Q: What does r2SCAN meta-GGA give for La2Pd3Au4 in Fmmm, #69 (-2% biaxial strain in the (100) plane)?
A: The theoretical band gap is 0.00 eV.

Q: What does r2SCAN meta-GGA give for Cr4Al11 in P-1?
A: The electronic DOS in a window of about ±0.4 eV centered on the Fermi energy is 0.367 states/eV per atom, the spin polarisation near the Fermi level is -51.34 % and the maximum spin magnetic moment on a single atom is 2.201 Bohr magnetons.

Q: What does DFT (PBEsol) give for NbMoRuPt in F-43m, #216 (on the lattice of NbMoRuNi)?
A: The average nearest-neighbour interatomic distance is 2.639 Å and the ⟨dNN⟩ (Pt site, 8-fold coordination) is 2.639 Å.

Q: What does PET-OMat-S (machine-learned potential) give for Mn2B2Sn in Cmmm?
A: The volume is 10.9 Å³/atom.

Q: What does PBEsol+DMFT give for Fe2Co5Zn in I4/mmm, #139?
A: The largest long-lived d-shell local moment in the paramagnetic state is 2.313 Bohr magnetons and the maximum equal-time d-shell moment is 2.615 Bohr magnetons.

Q: What does optB88-vdW give for ordered TiS1.5Te0.5 in P3m1, #156?
A: The volume is 21.8 Å³/atom.

Q: What does DFT (PBEsol) give for ordered In0.25Al0.75Sb0.625As0.375 in P3m1, #156 (-0.5% biaxial strain in the (0001) plane)?
A: The ΔE vs. the undeformed cell is 0.531 meV per atom and the mean biaxial stress (tension positive) is -0.597 GPa.

Task: estimate the EAM (force field) result for CoFe8Ni3 in P2/m.
Answer: bulk modulus 159 GPa

Task: estimate the MACE-MPA-0 (machine-learned potential) result for Rb3FeO4 in I4/mmm.
Answer: bulk modulus 27 GPa

Q: What does GW (G0W0 from HSE06) give for Ga2Hf2O7 in C2/m?
A: The theoretical band gap is 4.99 eV.

Q: What does HSE12s give for VMoB3 in Cmcm, #63?
A: The electronic DOS in a window of about ±0.4 eV centered on the Fermi energy is 0.293 states/eV per atom.

Q: What does EAM (force field) give for TaTiW4 in C2/m, #12 (-1.6% uniaxial strain along [010])?
A: The volume is 16.3 Å³/atom.

Task: estimate the MACE-MPA-0 (machine-learned potential) result for Sc2NiAl3 in R-3m, #166.
Answer: elastic tensor component C44 65.54 GPa, Poisson's ratio (Hill) 0.250, speed of sound (longitudinal, polycrystalline) 7.147 km/s, transverse sound velocity vt of the polycrystalline aggregate 4.126 km/s and elastic Debye temperature θD 532.8 K

Q: What does HSE06 hybrid DFT give for MnIr2Sn4 in R-3m (remark: not the ground state; doubtful: it relaxed to a cell whose proportions differ from the given one's by over 8%)?
A: The volume is 19.8 Å³/atom.

Task: estimate the SevenNet-0 (machine-learned potential) result for CaCr7O12 in Im-3.
Answer: volume 10.3 Å³/atom

Q: What does r2SCAN meta-GGA give for ordered In0.2Ga0.2Al0.6Sb in Cm, #8?
A: The lattice parameter along the a axis is 22.94 Å, the lattice parameter b is 4.417 Å, the c-axis lattice parameter is 6.247 Å, the density is 4.768 g/cc, the average nearest-neighbour interatomic distance is 2.683 Å and the conventional unit-cell parameter β is 105.8 deg.

Task: estimate the r2SCAN meta-GGA result for BaCrF6 in R-3m, #166 (spins alternating (10-11) planes).
Answer: density 4.554 g/cc and average nearest-neighbour interatomic distance 1.950 Å

Task: estimate the LAK result for K2AgBr7 in I4/mmm, #139.
Answer: CBM effective mass 0.22 mₑ

Q: What does DFT (PBE) give for Nb2CrPt9 in P63/mmc, #194?
A: The magnetic moment is 0.33 μ_B/atom.

Task: estimate the r2SCAN meta-GGA result for RuPdGe2Si2 in R-3m, #166.
Answer: density 6.911 g/cc, average nearest-neighbour interatomic distance 2.502 Å, lattice parameter along the a axis 4.098 Å, c-axis lattice parameter 20.26 Å and ⟨dNN⟩ (Pd site, 8-fold coordination) 2.531 Å

Task: estimate the r2SCAN meta-GGA result for K2CeAg2S4 in C2/m, #12 (-4.5% uniaxial strain along [001]).
Answer: volume 24.0 Å³/atom

Q: What does PET-MAD-S 1.6 (machine-learned potential) give for Pt10PbGe in Pmmm, #47 (on the lattice of Pt10SnPb)?
A: The bulk modulus is 176 GPa.

Task: estimate the r2SCAN meta-GGA result for Au5Sn in R32.
Answer: volume 18.4 Å³/atom
Measurements on Au5Sn (R32) find a volume of 17.88 Å³/atom (diffraction).

Q: What does DFT (PBEsol) give for YCd2Al2 in I4/mmm?
A: The electronic DOS in a window of about ±0.2 eV centered on the Fermi energy is 0.243 states/eV per atom.

Task: estimate the GFN1-xTB (tight binding) result for ordered Ge2.5Si2.5C in Cm, #8.
Answer: electronic DOS in a window of about ±0.4 eV centered on the Fermi energy 0.165 states/eV per atom

Q: What does r2SCAN+rVV10 give for C14 TiCr2 in P63/mmc (-2% biaxial strain in the (0001) plane)?
A: The volume is 12.9 Å³/atom.
In the lab, unstrained TiCr2 (P63/mmc) shows a volume of 14.05 Å³/atom (diffraction).

Q: What does r2SCAN meta-GGA give for U3O8 (uranous-uranic oxide) in Cmmm, #65 (+2.25% biaxial strain in the (010) plane, other dimensions held)?
A: The magnetic moment is 0.18 μ_B/atom.

Task: estimate the MS1 result for rutile plumbic oxide.
Answer: ΔHf -0.83 eV atom⁻¹
In the lab, it shows a formation enthalpy of -277.4 kJ/mol (plattnerite, 298.15 K).

Q: What does r2SCAN meta-GGA give for ordered CdS0.5Se0.5 in P4/mmm, #123?
A: The density is 6.406 g/cc, the average nearest-neighbour interatomic distance is 2.789 Å, the lattice parameter along the a axis is 3.951 Å, the c-axis lattice parameter is 5.578 Å and the ⟨dNN⟩ (Cd site, 6-fold coordination) is 2.792 Å.

Task: estimate the DFT (PBEsol) result for Co2B (dicobalt boride) in I4/mcm, #140.
Answer: volume 8.4 Å³/atom
In experiments on Co2B (I4/mcm), the volume is 8.85 Å³/atom (diffraction).

Task: estimate the DFT (PBEsol) result for WNb2Mo4 in R3m, #160.
Answer: electronic DOS in a window of about ±0.2 eV centered on the Fermi energy 0.831 states/eV per atom

Q: What does MACE-MPA-0 (machine-learned potential) give for Al3W3Mo2 in Cmm2, #35?
A: The ΔHf is -0.02 eV atom⁻¹.